- TiAl (titanium aluminide) (space group P-6m2, no. 187): PBEsol calculated band gap 0.00 eV; vs experiment: TiAl (phase not stated): band gap = 0 eV (metallic, no gap)
- GaAl2P2N (space group I-4m2): rSCAN calculated band gap 0.80 eV
- BeK₄Sb₂ (space group R-3m, no. 166): PBEsol calculated band gap 1.07 eV
- half-Heusler lithium zinc arsenide, -1% biaxial strain in the (001) plane: HSE06@PBE calculated band gap 1.59 eV; vs experiment: unstrained LiZnAs (F-43m): band gap = 1.5 eV (direct)
- wurtzite indium nitride, +3% biaxial strain in the (0001) plane: r²SCANh (remark: doubtful: the step to a band edge, which was taken from another method's bands, may not hold here) calculated band gap 0.47 eV; vs experiment: unstrained InN (wurtzite, P63mc): band gap = 0.7 eV (298 K, approximate)
- rock-salt titanium nitride, +2.4% uniaxial strain along [111], other dimensions held: optB88-vdW calculated band gap 0.00 eV; vs experiment: unstrained TiN (rock-salt (B1), Fm-3m): band gap = 0 eV (a metal, no gap)
- D022 niobium trialuminide: optB88-vdW calculated band gap 0.00 eV; vs experiment: NbAl3 (phase not stated): band gap = 0 eV (metallic, no gap)
- NiYSb (space group F-43m, no. 216), at 2 GPa: GW (G₀W₀@PBE) calculated band gap 0.89 eV
- cubic cesium strontium chloride: WC calculated band gap 4.94 eV
- B3 beryllium telluride, +1.6% biaxial strain in the (001) plane: HSEsol calculated band gap 2.36 eV; vs experiment: unstrained BeTe (F-43m): band gap = 2.8 eV
- tetragonal LaC2 (space group I4/mmm), +2.4% biaxial strain in the (001) plane, other dimensions held: r²SCAN+SOC calculated band gap 0.00 eV; vs experiment: unstrained LaC2 (tI6 (CaC2 type), I4/mmm): band gap = 0 eV (a metal, no gap)
- 3C-SiC (space group F-43m), -3% uniaxial strain along [001]: GW (G₀W₀@LDA) calculated band gap 1.85 eV; vs experiment: unstrained SiC (β (cubic, diamond-type), F-43m): band gap = 2.2 eV
- KI (potassium iodide) (space group Fm-3m, no. 225), at 4 GPa: GW (G₀W₀@PBE) (remark: doubtful: the k-points may have missed a band edge, or a crossing of bands) calculated band gap 6.48 eV; vs experiment: KI (rocksalt, Fm-3m) at ambient pressure: band gap = 6.0 eV
- 2H-tin disulfide (space group P-3m1, no. 164), -2% biaxial strain in the (0001) plane: HSEsol calculated band gap 2.11 eV; vs experiment: SnS2 (P-3m1): band gap = 2.22 eV (single crystal, n-type, grown by chlorine vapor transport)
- rock-salt SrSe (space group Fm-3m): WC calculated band gap 2.03 eV; vs experiment: band gap = 3.81 eV (NaCl structure, 2 K, indirect, X-Gamma)
- CdCl2 (space group R-3m), +2.4% biaxial strain in the (0001) plane: HSE06@PBE calculated band gap 4.56 eV; vs experiment: unstrained CdCl2 (R-3m): band gap = 6.4 eV (single crystal, near-normal-incidence reflectance)
- IrRhCu6 (space group P-6m2): PW91 calculated band gap 0.00 eV
- SnPd₂Li (space group Fm-3m, no. 225): optB88-vdW calculated band gap 0.00 eV
- H₂CdO₂ (space group P-3m1, no. 164), +2% biaxial strain in the (0001) plane, other dimensions held: HSE06@PBE calculated band gap 3.16 eV; vs experiment: H2CdO2 (P-3m1): band gap = 4.45 eV (nanostructure, 40 nm, optical absorption)
- B2AsSb (space group P-4m2): GW (G₀W₀@PBEsol) calculated band gap 1.27 eV
- ε-iron monosilicide, at 12 GPa: GW (G₀W₀@PBE) (remark: doubtful) calculated band gap 0.17 eV; vs experiment: FeSi (P213) at ambient pressure: band gap = 0.04 eV (approximate, correlated semiconductor, low-temperature gap)
- Al₂CaC₂ (space group P-3m1, no. 164): LAK calculated band gap 1.34 eV
- wurtzite gallium nitride, -1% biaxial strain in the (0001) plane: HSE06@PBE calculated band gap 3.26 eV; vs experiment: unstrained GaN (wurtzite, P63mc): band gap = 3.39 eV (298 K)
- zinc-blende gallium arsenide: GW (G₀W₀@LDA) calculated band gap 0.99 eV; vs experiment: band gap = 1.4 eV (300 K)
- ordered Mg₀.₅Zn₀.₅O (space group P-6m2, no. 187), +2% biaxial strain in the (0001) plane, other dimensions held: GW (G₀W₀@PBE) calculated band gap 2.81 eV; vs experiment: Mg0.5Zn0.5O (alloy, P63mc): band gap = 4.5 eV (film)
- AlIr₂Ta (space group P4/mmm, no. 123): r²SCAN calculated band gap 0.00 eV
- beta-lithium nitride: TASK calculated band gap 2.58 eV; vs experiment: Li3N (P6/mmm): band gap = 2.2 eV (300 K)
- Ca₃SiN (space group Pm-3m, no. 221): vdW-DF-C09 calculated band gap 0.00 eV
- PbAs₂O₆ (space group P-31m, no. 162), on the lattice of PbSb2O6: HSE06@PBE calculated band gap 1.74 eV
- GaYN₂ (space group P-4m2, no. 115), at 2.5 GPa: r²SCAN calculated band gap 0.82 eV
- Cu₂Au (space group Fd-3m, no. 227): PBE calculated band gap 0.00 eV
- Li₂CaGeO₄ (lithium calcium germanate) (space group I-42m, no. 121), +1.5% biaxial strain in the (001) plane: PBEsol+D3 calculated band gap 4.02 eV